First-principles data

Calculations on RhMoZrHf (P4mm) with PBEsol yield a density of states within about 0.4 eV of the Fermi level of 0.775 states/eV per atom.
With optB88-vdW, we obtain for SrI$_2$ (R$\bar{3}$m) a calculated widest gap near the Fermi level of 3.942 eV and a calculated gap between filled and empty levels of 3.942 eV.
Calculations on Ti3Nb13 (Amm2) with PBEsol yield a bulk modulus of 166 GPa.
With r²SCAN, we obtain for Ba$_4$B$_2$N$_4$O (Cmce) a lattice constant a of 15.81 Å, a lattice constant b of 7.296 Å and a lattice constant c of 7.323 Å. When it is measured, a = 15.753, b = 7.291, c = 7.319 Å (diffraction, on the paper's own axes).
With MS0, we obtain for VTiNb$_2$S$_2$O$_6$ (Amm2) (remark: doubtful: it includes the strain energy of another functional's geometry) an energy of formation of -2.31 eV per atom.
With TM, we obtain for Au$_3$Hf$_2$ (P4/nmm) a density of states within about 0.2 eV of the Fermi level of 0.360 states/eV per atom.
With r²SCAN+SOC, we obtain for InAuCuIrSc$_4$ (P2/m) (remark: doubtful: it includes the strain energy of another functional's geometry) an energy of formation of -0.73 eV per atom.
Calculations on a neutral O interstitial in Ba6HfO8 (Fm-3m) (30-atom cell) with HSE06 yield a calculated widest gap near the Fermi level of 4.074 eV and a calculated gap between filled and empty levels of 4.074 eV.
Calculations on the (010) face of Mg$_2$SiO$_4$ (Fddd) (4.7 Å film) with r²SCAN+D3(BJ) yield a surface energy of 0.99 J/m².
Calculations on $\mathrm{Be_{Cr}}$ in AlB2-type CrB$_2$ (P6/mmm) (1 in 8) with HISS yield a density of states within about 0.4 eV of the Fermi level of 0.130 states/eV per atom, a spin polarisation near the Fermi level of 15.63 %, a net spin moment of the cell of 16.61 μB and a largest spin moment on one atom of 2.636 μB.
Calculations on SrCaCo4N4 (I422) with r²SCAN yield a density of 4.847 g/cm³, a mean distance to the nearest neighbour of 1.977 Å, a lattice constant a of 5.986 Å, a lattice constant c of 8.021 Å, a mean distance from Sr to its 16 nearest neighbours of 3.042 Å and a mean distance from Ca to its 16 nearest neighbours of 3.042 Å.
With r²SCAN, we obtain for the (110) face of AuSr$_2$Sb (Fm$\bar{3}$m) (13.7 Å film) a calculated band gap of 0.56 eV.
Calculations on a neutral Mg vacancy (next to 3 Se and 1 Te) in MgCd2SeTe2 (P3m1) (36-atom cell) with PBEsol yield a calculated widest gap near the Fermi level of 0.560 eV and a calculated gap between filled and empty levels of 0.000 eV.
With PBEsol, we obtain for the (010) face of Ir$_2$Ta (Cmmm) (6.0 Å film) a surface energy of 3.42 J/m².
With PBEsol, we obtain for Nb$_3$Se (Pm$\bar{3}$n) an energy of formation of -0.26 eV per atom.
With rSCAN, we obtain for Ru$_8$Ir (C2/m) a density of states within about 0.4 eV of the Fermi level of 1.004 states/eV per atom.
Calculations on the (001) face of In$_2$PtSc (Cmcm) (15.1 Å film) with HSE06 yield a work function of 3.99 eV.
Calculations on ordered Mo$_{0.25}$W$_{0.75}$Te$_2$ (Pm) with OFR2 (remark: doubtful: it includes the strain energy of another functional's geometry) yield an energy of formation of -0.17 eV per atom.
Calculations on the (10$\bar{1}$0) face of Ga$_3$PdMg$_2$ (P6$_3$/mmc) (9.0 Å film) with r²SCAN+D3(BJ) yield a work function of 3.87 eV.
Calculations on $\mathrm{Ga_{Pt}}$ in Pt$_3$Co (Pm$\bar{3}$m) (1 in 24) with SevenNet-l3i5 (machine-learned potential) yield a substitution energy of -0.92 eV.
Calculations on Co8SiGe3 (Pm) with r²SCAN (remark: doubtful) yield an energy of mixing from Co2Si and Co2Ge in the Pnma structure of 5.654 meV/atom.
With HSE06, we obtain for the (10$\bar{1}$0) face of InNiY (P$\bar{6}$2m) (6.4 Å film) (remark: doubtful) a density of states within about 0.2 eV of the Fermi level of 0.662 states/eV per atom.
Calculations on BaSrW2O8 (I-4m2) with HSE06 yield a lattice constant a of 7.889 Å and a lattice constant c of 7.041 Å.
With r²SCAN, we obtain for $\mathrm{Al_{Pt}}$ (next to 9 Cu and 3 Pt) in CuPt (Pmc2$_1$) (1 in 12) a substitution energy of -1.26 eV.
With PBEsol, we obtain for the (10$\bar{1}$0) face of Ga$_2$Fe$_3$Nb (P$\bar{3}$m1) (7.1 Å film) a work function of 4.13 eV.
With PBEsol, we obtain for the (100) face of Cr$_5$W$_4$ (I4/mmm) (8.9 Å film) a work function of 4.21 eV.
Calculations on ordered Bi$_2$S$_{0.5}$Te$_{2.5}$ (Cm) with r²SCANh yield a calculated band gap of 1.04 eV.
Calculations on Te$_4$BiAs$_3$Cl$_4$ (Cm) with rVV10 yield a calculated band gap of 0.74 eV.
Calculations on $\mathrm{Te_{As}}$ (site 1 of 2) in ordered NbAs$_{0.25}$P$_{0.75}$ (Cm) (1 in 4) with BEEF-vdW (remark: doubtful: the average over energy may be far from the value at the Fermi level itself, and can even change the other way) yield a density of states within about 0.4 eV of the Fermi level of 0.306 states/eV per atom.
Calculations on Ga substituting for Sn in HfSnSe4 (P-3m1) (1 in 6) with SCAN (remark: doubtful: the moment doesn't fit the electron count, so bands are partly filled on this k-mesh) yield a net spin moment of the cell of 0.891 μB and a largest spin moment on one atom of 0.111 μB.
Calculations on the (001) face of Al$_2$GaInO$_6$ (C2/c) (7.8 Å film) with r²SCAN+D3(BJ) yield a surface energy of 1.65 J/m².
With r²SCAN, we obtain for a (001)-oriented film of Ni$_5$Pt$_6$Mo (about 11 Å thick ({110} on the underlying tetragonal axes), with Pd for the outermost Ni) a density of states within about 0.2 eV of the Fermi level of 0.863 states/eV per atom, a spin polarisation near the Fermi level of -42.36 % and a largest spin moment on one atom of 0.931 μB.